| Crystal | Symmetry | Case | Functional | Remark | Result | experiment |
|---|---|---|---|---|---|---|
| CoCu$_3$ | Pmmm, no. 47 | - | RPBE | - | DOS within ~0.2 eV of E$_F$ 0.826 states/eV per atom; average Fermi velocity 3.097 10⁵ m/s; spin polarization around the Fermi energy -62.55 %; largest local magnetic moment (spin contribution) 1.487 μB | - |
| Sn$_6$S$_5$Se | Amm2, no. 38 | - | PET-OMAD-S (machine-learned potential) | - | volume 23.4 Å^3/atom | - |
| CoRuAl$_2$ | P4/mmm, no. 123 | uniaxial strain ∥ [001]: +1.5% | DFT-r2SCAN | - | DOS within ~0.2 eV of E$_F$ 0.448 states/eV per atom; average Fermi velocity 4.744 10⁵ m/s | - |
| Pb$_2$ZrRuO$_6$ | R3m, no. 160 | - | SevenNet-0 (machine-learned potential) | without LO-TO splitting | top zone-centre optical mode 713 cm^-1 | - |
| kesterite Cu$_2$ZnSnS$_4$ | - | (001) biaxial strain, ε = -0.8% | DFT-PBEsol | - | calculated band-gap energy 0.17 eV | - |
| ordered InSb$_{0.5}$As$_{0.5}$ | P$\bar{4}$m2, no. 115 | - | DFT-r2SCAN | - | polycrystalline shear modulus in the Voigt-Reuss-Hill approximation 24.59 GPa; VRH-averaged elastic modulus E 63.32 GPa; C11 87.15 GPa; C12 22.92 GPa; C13 38.69 GPa; C33 71.91 GPa | - |
| Ti$_6$CN$_5$ | P2/m, no. 10 | uniaxial strain ∥ [010]: +3% | DFT-r2SCAN | - | a 5.181 Å; b-axis lattice constant 3.100 Å; c lattice constant 7.315 Å; D$_{calc}$ 5.220 g/cm³; avg. NN distance r$_{NN}$ 2.109 Å; shortest N nearest-neighbour distance 2.106 Å | - |
| K2MoCl3Br3 | R3m | - | DFT-PBE | - | a 7.348 Å; c lattice constant 17.80 Å; D$_{calc}$ 3.113 g/cm³; avg. NN distance r$_{NN}$ 2.721 Å | - |
| ZrTaC$_2$ | R$\bar{3}$m, no. 166 | - | MACE-MPA-0 (machine-learned potential) | - | volume 12.0 Å^3/atom | - |
| SnCd$_3$S$_4$ | P4/mmm, no. 123 | - | DFT (LDA) | - | formation enthalpy -0.65 eV per atom | - |
| ScZnInO4 | R3m | - | DFT (LDA) | doubtful: it includes the strain energy of another functional's geometry | formation enthalpy -2.43 eV per atom | - |
| ordered CdSn$_{0.5}$Ge$_{0.5}$O$_3$ | R3, no. 146 | - | SevenNet-l3i5+D3(BJ) (machine-learned potential) | - | volume 11.6 Å^3/atom | - |
| Bi$_3$SbTe$_6$ | - | atomically thin sheet | PW91 | - | ionization energy 5.22 eV | - |
| Cd6S3Se2Te | Cm | -1% uniaxial strain along [100] | PET-OMat-S (machine-learned potential) | - | energy relative to the unstrained structure 0.431 meV/atom; applied uniaxial stress (σ > 0 for tension) -0.464 GPa | - |
| Ta$_2$O$_5$ | Pmmn, no. 59 | (001) biaxial strain, ε = +0.75% | PET-MAD-S 1.6 (machine-learned potential) | - | energy relative to the unstrained structure 2.219 meV/atom; ⟨σ$_∥$⟩ (tension positive) 3.363 GPa | - |
| wurtzite GaN | P63mc | +2.4% biaxial strain in the (11-20) plane | DFT-PBE | - | softest optical mode frequency at q = 0 (negative if unstable) 136.4 cm^-1 | - |
| Ga$_2$AlAs$_3$ | Imm2, no. 44 | +1.6% biaxial strain parallel to (001), zero out-of-plane strain | HSE06@PBE | - | calculated band-gap energy 1.29 eV | - |
| AuO$_2$F$_6$ | P$\bar{1}$, no. 2 | +4.5% biaxial strain parallel to (001), zero out-of-plane strain | r2SCAN+D3(BJ) | - | energy relative to the unstrained structure 3.858 meV/atom; ⟨σ$_∥$⟩ (tension positive) 1.748 GPa | - |
| Ta3VN4O4 | Cm | +3% uniaxial strain along [010], other dimensions held | RPBE | - | calculated direct band gap 1.258 eV | - |
| ordered Mg$_{0.25}$Cd$_{0.25}$Zn$_{0.5}$S | P3m1, no. 156 | (0001) biaxial strain, ε = -1.5% | DFT-PBEsol | - | electron effective mass 0.18 m_0 | - |
| T-phase AgNbO$_3$ | - | (001) biaxial strain, ε = -2% | MACE-MPA-0 (machine-learned potential) | - | volume 12.4 Å^3/atom | unstrained AgNbO3 (Pbcm): volume = 12.15 Å³/atom (292 K, diffraction) |
| ordered W$_{0.75}$Mo$_{0.25}$S$_{0.5}$Se$_{1.5}$ | Pm, no. 6 | uniaxial strain ∥ [010]: +4.5% | PBE+D3(BJ) | - | calculated direct band gap 1.163 eV | - |
| Pb$_4$Sn$_2$P$_2$O$_{13}$ | Imm2, no. 44 | in the unit cell of Pb$_4$Sn$_2$Sb$_2$O$_{13}$ | DFT-PBEsol | - | m$_h$* (harmonic average over directions) 1.169 m_0 | - |
| Co$_2$Al$_{13}$Cd | Amm2, no. 38 | (001) biaxial strain, ε = -0.5% | DFT-PBE | - | calculated band-gap energy 0.00 eV | - |